Simulation summary

SiGeN2O [No. 9] (+2% uniaxial strain along [100]) was studied in PBE, where its volume per atom equals 13.3 Å^3/atom.
Ti3HfCN3 [R3m] (+1.5% biaxial strain in the (0001) plane) was studied in PBEsol, where its volume per atom equals 10.2 Å^3/atom.
Within rev-vdW-DF2, MoTeO6 [Pmn21] (-0.5% biaxial strain in the (010) plane) is found to have a volume per atom of 12.1 Å^3/atom.
Within LDA, GeSi5 [No. 12] (-3% uniaxial strain along [010]) is found to have a volume per atom of 19.7 Å^3/atom.
wurtzite AlSb was studied in PBE, where its volume per atom equals 30.3 Å^3/atom. When AlSb (F-43m) is measured, the volume is 28.86 Å³/atom (diffraction).
AgCu3O2 [No. 166] was studied in PBEsol, where its volume per atom equals 13.8 Å^3/atom.
Sn3NiTe4 [No. 160] was studied in rev-vdW-DF2, where its volume per atom equals 28.8 Å^3/atom.
Ce3TaO6Cl3 [P63/m] (+2.4% biaxial strain in the (0001) plane) was studied in PET-OMat-S (machine-learned potential), where its volume per atom equals 16.5 Å^3/atom. Experiment gives unstrained Ce3TaO6Cl3 (P63/m) a volume of 15.49 Å³/atom (diffraction).